Calculated properties

| Compound | Space group | Case | Functional | Remark | Result | experiment |
|---|---|---|---|---|---|---|
| LaMnSi2 | Cmcm, #63 | - | r2SCAN | - | bulk modulus B0 85 GPa | - |
| RbTaWO6 | Imma, #74 | - | r2SCAN+rVV10 | - | net magnetization 0.0 μ_B/atom | - |
| Sc2SiTe | I4_1/amd, #141 | - | r2SCAN+rVV10 | - | shear modulus of elasticity 45 GPa; modulus of elasticity 112 GPa | - |
| HfTiN | Cmmm | (100) surface | r2SCAN | on (100), C next to Hf and Ti, O to Ti, at a higher saddle than the lowest, with the bond at 1.34 Å | r2SCAN transition-state energy for CO2 dissociation -2.35 eV | - |
| CaRh3Ga2 | P6/mmm | - | r2SCAN | - | ΔEf -0.7 eV atom⁻¹ | - |
| Rb4OI2 | I4/mmm, #139 | - | HSE06 | - | theoretical lowest direct bandgap 2.02 eV | - |
| Sr5O4 | I4/m, #87 | - | HSE06 | - | theoretical band gap Eg 0.6 eV | - |
| KBi2CuS4 | Cmc21 | - | r2SCAN+rVV10 | - | average volume per atom 24 A^3/atom | volume 24.71 Å³/atom (diffraction) |